Simulation summary

[DD-RSH-CAM] sodium lithium iodide (Na4LiI5) [Immm]: calculated min. direct gap = 5.972 eV
[HSE06] Sr4Mg2Sb3As [Cm]: calculated min. direct gap = 1.601 eV
[PET-OMAD-S (machine-learned potential)] Sc-Au-Zn compound Sc3Au2Zn3 [P-62m]: formation energy per atom = -0.53 eV per atom
[r2SCAN] SrGa4O7 [C2/c], -0.75% uniaxial strain along [010]: cell parameter a = 13.53 angstrom, cell parameter along the b axis = 9.145 angstrom, unit-cell edge length c = 5.720 angstrom, calculated density = 4.669 g/cm³, mean nearest-neighbour distance = 1.876 angstrom, shortest Ga–neighbor distance in the first coordination shell = 1.796 angstrom [lab value: SrGa4O7 (C2/c): a = 13.462, b = 9.22, c = 5.708 Å (powder XRD, on the paper's own axes)]
[SevenNet-l3i5 (machine-learned potential)] scandium niobium boride (ScNbB2) [Amm2]: Hill-averaged shear modulus G_H = 105.3 GPa, Young's modulus E in the Hill approximation = 262.9 GPa, isotropic Poisson ratio (VRH) = 0.248, polycrystalline longitudinal elastic wave velocity v_l = 7.672 km s⁻¹, v_t (polycrystal) = 4.442 km s⁻¹, Debye temperature derived from elastic moduli = 634.2 K
[r2SCAN] rubidium manganese tin sulfide (Rb2MnSnS4) [I-42m] (remark: doubtful): orientationally averaged effective hole mass (harmonic average) = 1.742 m_e
[BEEF-vdW] GaSb3N3As [P3m1]: frequency of the lowest Γ-point optical mode (negative values denote imaginary frequencies) = 10.82 1/cm
[LDA] orthorhombic cesium lead bromide, +1.6% uniaxial deformation along [001]: calculated E_gap = 2.69 eV
[HSE06] K4PdP2S8 [P-1]: cell parameter a = 6.494 angstrom, cell parameter along the b axis = 7.006 angstrom, unit-cell edge length c = 9.177 angstrom, calculated density = 2.339 g/cm³, mean nearest-neighbour distance = 2.364 angstrom [lab value: a = 6.38, b = 6.897, c = 8.999 Å (on the paper's own axes)]
[LDA] scandium nitride (Sc3N) [R-3c]: formation energy per atom = -1.11 eV per atom
[r²SCAN+rVV10] francium indium sulfide (FrInS2) [C2/c]: formation energy per atom = -1.17 eV per atom
[HSE12s] Zr2Sn [P4/nmm]: calculated E_gap = 0.00 eV